Computed values

calcite-type InBO3 | HSE06 | calculated E_g^dir 5.19 eV | calculated fundamental gap including spin–orbit effects 4.70 eV [experimental value: band gap 5.3 eV (calcite type, powder)]
CaLaO2(O2) [Cm, #8] | GW (G₀W₀@HSE06) | calculated E_g^dir 3.33 eV | separation of the spin-resolved valence band edges E_v↑ and E_v↓ 0.11 eV | absolute energy difference between the majority- and minority-spin CBMs 3.53 eV | Z factor at the valence band edge 0.76 | CBM quasiparticle weight Z 0.76
Rb3CrBr6 [R-3c, #167] | HSE06 | calculated E_g^dir 3.21 eV
PdTcBr6 [C2/m] | HSE06 | calculated E_g^dir 1.77 eV
Fr5TlF6 [C2/m, #12] | HSE06 | calculated E_g^dir 5.99 eV | calculated fundamental gap including spin–orbit effects 5.71 eV | calculated minimum direct band gap with spin-orbit coupling 5.71 eV
Rb2CaYbBi2 [P-4m2, #115] | HSE06 | calculated E_g^dir 1.42 eV | calculated fundamental gap including spin–orbit effects 0.84 eV | calculated minimum direct band gap with spin-orbit coupling 0.87 eV
CeRh2O5 [Pnma, #62] | r²SCAN | calculated E_g^dir 0.78 eV
manganosite (MnO) | HSE06 | calculated E_g^dir 3.56 eV
Ba3AsP [Cmmm] | HSE06 | calculated E_g^dir 0.65 eV | calculated fundamental gap including spin–orbit effects 0.62 eV
C4H11NO3S [P2_1/c, #14] | HSE06 | calculated E_g^dir 7.57 eV | calculated fundamental gap including spin–orbit effects 7.51 eV
Li3YBi2Se6 [C2/m, #12] | HSE06 | calculated E_g^dir 2.52 eV | calculated fundamental gap including spin–orbit effects 1.59 eV | calculated minimum direct band gap with spin-orbit coupling 1.99 eV
LaCoN3 [C2/m, #12] | HSE06 | calculated E_g^dir 1.81 eV | calculated fundamental gap including spin–orbit effects 1.36 eV
BaNd2CoO5 [Immm, #71] | HSE06 (remark: 4f levels left out) | calculated E_g^dir 3.03 eV
InNbF6 [R-3m, #166] | HSE06 | calculated E_g^dir 4.81 eV | calculated fundamental gap including spin–orbit effects 4.67 eV
C7H7BrOS [P212121] | HSE06 | calculated E_g^dir 4.65 eV | calculated fundamental gap including spin–orbit effects 4.57 eV
AcB3O6 [Ibam, #72] | HSE06 | calculated E_g^dir 6.71 eV | calculated fundamental gap including spin–orbit effects 6.67 eV | calculated minimum direct band gap with spin-orbit coupling 6.67 eV
Cs2AgAmCl6 [Fm-3m, #225] | HSE06 | calculated E_g^dir 2.47 eV
ordered Hg0.2Cd0.8F2 [R-3m, #166] | r²SCAN | calculated E_g^dir 2.68 eV | calculated fundamental gap including spin–orbit effects 2.34 eV
C2H7CuNO6P2 [P2_1/c, #14] | HSE06 | calculated E_g^dir 4.41 eV
Tl4PbTe3 [I4/mcm] | HSE06 | calculated E_g^dir 0.37 eV | calculated fundamental gap including spin–orbit effects 0.08 eV | calculated minimum direct band gap with spin-orbit coupling 0.08 eV [experimental value: band gap 0.19 eV (tetragonal, single crystal, ellipsometry / UV-vis diffuse reflectance)]
BaGa2Sb2 [Pnma] | HSE06 | calculated E_g^dir 0.51 eV [experimental value: band gap 0.35 eV (orthorhombic, approximate)]
K3Bi3USe8 [R-3m, #166] | r²SCAN+rVV10 | calculated E_g^dir 1.05 eV | calculated fundamental gap including spin–orbit effects 0.51 eV
litidionite (KNaCuSi4O10) | HSE06 | calculated E_g^dir 5.01 eV
Co2Ti3Nb(PO4)6 [R3, #146] | r²SCAN+U | calculated E_g^dir 0.81 eV